Computed values

| Crystal | Symmetry | Case | Theory | Remark | Result | expt. |
|---|---|---|---|---|---|---|
| TiHf2S3Se3 | No. 156 | (0001) biaxial strain, ε_∥ = +2.4%, ε_⊥ = 0 | PBE | - | calculated smallest direct gap 0.238 eV | - |
| lead scandium niobate | No. 25 | - | PBEsol | - | calculated band gap 2.32 eV | Pb2ScNbO6 (alloy, Pm-3m): band gap = 3.2 eV (optical absorption edge) |
| Ba2ZnH6 | I4/mmm | - | r²SCAN | doubtful: it includes the strain energy of another functional's geometry | energy of formation -0.47 eV/atom | - |
| ordered In2S1.5Te1.5 | No. 12 | - | LDA | - | density of states within about 0.2 eV of the Fermi level 0.160 states/eV per atom | - |
| VTiO4 | No. 14 | - | PBEsol | - | volume 10.0 Å³/atom | - |
| LaGdB8C4 | I4/mmm | - | PET-OMat-S (machine-learned potential) | - | energy of formation 0.00 eV/atom | - |
| W3MoO12 | P4/mmm | +1.2% biaxial strain in the (110) plane | PBEsol | - | energy relative to the unstrained cell 4.991 meV/atom; mean in-plane stress, positive in tension 5.048 GPa | - |
| ordered KCl0.5Br0.5 | No. 123 | - | PBEsol | - | energy relative to the C2/m order 4.662 meV/atom | - |
| Si5C3 | No. 215 | - | PBEsol | - | lowest optical phonon at the zone centre (negative if imaginary) 239.5 cm⁻¹ | - |
| Nb3NiZn | I4mm | +1.6% uniaxial strain along [100] | PBE | - | calculated band gap 0.00 eV | - |
| ScGa3N4 | Pm-3m | - | GFN1-xTB (tight binding) | - | shear modulus (Hill average) 92.11 GPa; Young's modulus (Hill average) 206.3 GPa; elastic constant C11 245.4 GPa; elastic constant C12 12.93 GPa; elastic constant C44 78.81 GPa; Poisson's ratio (Hill average) 0.120 | - |
| fluorite magnesium fluoride | - | ε_[110] = -1%, uniaxial | PBE | doubtful | hole mass (harmonic mean over directions) 2.027 m_e | - |
| ZrTi2MoN4 | R3m | +3.6% biaxial strain in the (10-10) plane | PBEsol | - | lattice constant a 3.009 Å; lattice constant c 31.03 Å; density 6.727 g/cm³; mean distance to the nearest neighbour 2.133 Å; shortest distance from N to its first shell of neighbours 2.093 Å; longest distance from N to its first shell of neighbours 2.286 Å | - |
| gallium(III) selenide | No. 178 | at 6 GPa | PBEsol | - | mean electron mass 0.34 m_e | - |
| ordered Ga0.2Al0.8P | No. 160 | +2% isotropic strain within the (0001) plane | PBEsol | - | hole mass (harmonic mean over directions) 0.311 m_e; energy relative to the unstrained cell 9.177 meV/atom; mean in-plane stress, positive in tension 3.559 GPa | - |
| HgY | No. 221 | -1% isotropic strain within the (001) plane | r²SCAN | - | volume 25.3 Å³/atom | unstrained HgY (Pm-3m): volume = 24.92 Å³/atom (diffraction) |
| VTi4CN4 | No. 160 | - | SevenNet-l3i5 (machine-learned potential) | - | volume 9.6 Å³/atom | - |
| V3MoO8 | No. 12 | - | MS2 | - | density of states within about 0.4 eV of the Fermi level 0.329 states/eV per atom; spin polarisation near the Fermi level 91.51 %; largest spin moment on one atom 1.523 μB | - |
| TiGa2O5 | No. 15 | ε_[010] = +1.6%, uniaxial | PBE | doubtful | hole mass (harmonic mean over directions) 1.080 m_e | - |
| rock-salt LuS | Fm-3m | - | PBE+D3(BJ) | - | density of states within about 0.2 eV of the Fermi level 0.411 states/eV per atom; mean Fermi velocity 9.378 10⁵ m/s | - |
| ScKO2 | No. 166 | +3% uniaxial deformation along [1-100], cell otherwise fixed | LDA | without LO-TO splitting | top optical phonon 524 cm-1 | - |
| GaNiF5 | No. 63 | - | r²SCAN | - | net moment 0.00 μB/atom | - |
| rock-salt silicon carbide | No. 225 | - | PBE | - | density of states within about 0.2 eV of the Fermi level 0.151 states/eV per atom; mean Fermi velocity 5.057 10⁵ m/s; shear modulus (Hill average) 197.3 GPa; Young's modulus (Hill average) 466.6 GPa; elastic constant C11 386.9 GPa; elastic constant C12 174.1 GPa | SiC (phase not stated): shear modulus = 169 GPa (296 K, listed among synthetic fibers), Young's modulus = 410 GPa (ceramic, 293 K) |
| alpha-bismuth monoiodide | - | initialized in form 2 of C2/m | PBE+D3(BJ) | - | volume 39.1 Å³/atom | volume = 39.31 Å³/atom (diffraction) |